Simulation summary

With TPSSh, we obtain for CaInAsO (P6₃mc) a computed band gap of 1.4 eV.

Calculations on Pt₅ZnSe (P4/mmm) with HSEsol yield a computed band gap of 0.0 eV.

Calculations on MgCo₃Al₂ (P4/mmm) with LDA yield a computed band gap of 0.0 eV.

Calculations on SnPbSi (P-3m1) with HSE06 yield a computed band gap of 0.0 eV.

Calculations on Sr₄SnS₅ (R-3m) with PBEsol0 yield a computed band gap of 3.0 eV.

With DD-RSH-CAM, we obtain for LaLiOSe (P4/nmm) a computed band gap of 4.3 eV.

With OFR2, we obtain for Hf₈CN (Fm-3m) (on the lattice of Ti8CN) a computed band gap of 0.0 eV.

With HSE06, we obtain for CdScGaSe₂Te₂ (C2) a computed band gap of 2.3 eV.

As measured, CuBS2 (I-42d) has an optical gap of 3.61 eV (at an unstated temperature, by diffuse reflectance, on a powder). Calculations on CuBS2 (I-42d) with evGW@r2SCAN yield a computed band gap of 2.7 eV.

Calculations on MgY₃N (Pm-3m) with r²SCAN yield a computed band gap of 0.0 eV.

With SG4, we obtain for ordered Hf₀.₅Ti₀.₅IrZnGa (P-4m2) a computed band gap of 0.0 eV.

Calculations on IrB3 (P-6m2) with LDA yield a computed band gap of 0.0 eV.

Calculations on ordered W₁.₅Mo₀.₅Co (Fmm2) with rSCAN yield a computed band gap of 0.0 eV.

With HSE06, we obtain for MoVB4 (P6/mmm) a computed band gap of 0.0 eV.

Experimentally, unstrained TaNO (P21/c) has a band gap of 2.5 eV (approximate value). Calculations on beta-TaNO (+2% biaxial strain in the (001) plane) with GGA-PBEsol yield a computed band gap of 1.8 eV.

With AM05, we obtain for TiAl₅ (R-3c) a computed band gap of 0.0 eV.